PET-OMat-S (machine-learned potential) run on γ''-NbNi3 [I4/mmm], +2% uniaxial strain along [001] finished: V/N = 12 A^3/atom; vs experiment: unstrained NbNi3 (I4/mmm): volume = 12.14 Å³/atom (diffraction)
LDA run on tetragonal TiMnRh2 intermetallic [P4/mmm, #123] (remark: not the ground state; doubtful: it relaxed to a cell whose proportions differ from the given one's by over 8%) finished: V/N = 13 A^3/atom
HSE06 run on C40 chromium disilicide [P6222, #180], (0001) plane strained biaxially by +0.75% finished: V/N = 12 A^3/atom; vs experiment: unstrained CrSi2 (P6422): volume = 12.02 Å³/atom (diffraction)
MACE-MPA-0 (machine-learned potential) run on KAu2P [I-42d], -1.5% biaxial strain in the (001) plane (remark: doubtful) finished: V/N = 31 A^3/atom
r²SCAN run on monoclinic zinc vanadium selenide (ZnV2Se4) [C2/m, #12], (001) plane strained biaxially by +1% finished: V/N = 19 A^3/atom
PET-OMAD-S (machine-learned potential) run on CaMg2Ir [Cmcm], +0.5% biaxial strain in the (001) plane finished: V/N = 22 A^3/atom
PET-MAD-S 1.6 (machine-learned potential) run on rhombohedral FeMn3Ni3 intermetallic [R3m, #160], [0001] axis strained uniaxially by +0.8% finished: V/N = 10 A^3/atom
MACE-MPA-0 (machine-learned potential) run on rhombohedral indium gallium magnesium oxide (InGaMgO4) [R3m, #160] finished: V/N = 12 A^3/atom
HSE06 run on tetragonal TaCo intermetallic [P4/mmm, #123] (remark: doubtful: a missing or small moment may come from starting with too little spin, or none) finished: V/N = 14 A^3/atom
r²SCAN run on trigonal ZnHg2SeTe2 [P3m1, #156] finished: V/N = 31 A^3/atom
PET-OMat-S (machine-learned potential) run on orthorhombic Ta3PdAu2Zn6 intermetallic [Cmmm, #65] finished: V/N = 16 A^3/atom
HSE06 run on HP3-silicon disulfide finished: V/N = 23 A^3/atom; vs experiment: volume = 21.34 Å³/atom (diffraction)